PET-OMAD-S+D3(BJ) (machine-learned potential) gives Zr2SiN4 [I-42d] (remark: without LO-TO splitting) a highest phonon wavenumber at q = 0 (without LO–TO splitting) of 850 cm⁻¹. EAM (force field) gives Fe3PtPd4 [P4/mmm] a volume of 13.6 A^3/atom. PBE+D3(BJ) gives WMoS2Se2 [P-6m2] (+1% (0001) biaxial strain) an ε_⊥ (normal to the (0001) plane) of -0.350 %. PET-OMat-S (machine-learned potential) predicts that ZrTi7N4 [Cm] (+1% biaxial strain in the (001) plane) has a strain energy E_s of 1.220 meV atom⁻¹ and a mean biaxial stress (tension positive) of 2.806 GPa. PBE+D3 gives Ge3As5 [R3m] (under an applied pressure of 1 GPa) a calculated energy gap of 0.00 eV. DFT (r2SCAN) predicts that Pb2ZrTaO6 [P4/mmm] (-1.5% (001) biaxial strain) has a volume of 13.6 A^3/atom. SevenNet-l3i5 (machine-learned potential) predicts that Sc2InGaS6 [R3] has a bulk modulus B_0 of 71 GPa. rigid-ion Morse (force field) predicts that BaSrZr2O6 [P4/mmm] (-1.5% (001) biaxial strain) has a volume of 14.2 A^3/atom. DFT-PBE gives Pt3PdSi4 [Pmc21] (uniaxial strain ε = -1% along [100]) a density of states N(E) averaged over approximately E_F ± 0.4 eV of 0.253 states/eV per atom. PBE+D3(BJ)+SOC predicts that Al4Se3Te3 [P2/m] has a density of states N(E) averaged over approximately E_F ± 0.2 eV of 0.184 states/eV per atom. PBE+D3(BJ) gives ZnSnO2 [P4mm] (remark: doubtful) a harmonic mean of the directional hole effective masses of 1.079 mₑ. DFT-PBE gives In2TeS [Cm] a formation energy per atom of -0.37 eV per atom. SevenNet-0 (machine-learned potential) gives Pb4SnSe5 [I4/mmm] (+1.6% (001) biaxial strain) a volume of 30.5 A^3/atom. Measurements on Si0.75Ge0.25 (diamond-type random alloy, Fd-3m) find a highest zone-centre phonon of 502 cm⁻¹ (film, 300 K, Raman scattering). PET-OMat-S (machine-learned potential) gives GeSi3 [P3m1] (-2.4% biaxial strain in the (0001) plane) (remark: without LO-TO splitting) a highest phonon wavenumber at q = 0 (without LO–TO splitting) of 505 cm⁻¹. DFT-PBEsol gives La2MnCoSi2 [P-4m2] ([110] axis strained by +3.6%, remaining dimensions unchanged) (remark: doubtful) a tension-positive uniaxial stress of 6.727 GPa. r2SCAN+D3(BJ) predicts that InBi [P4/nmm] (uniaxial strain ε = -2.4% along [001]) has an avg. Fermi velocity v_F of 6.933 10⁵ m/s.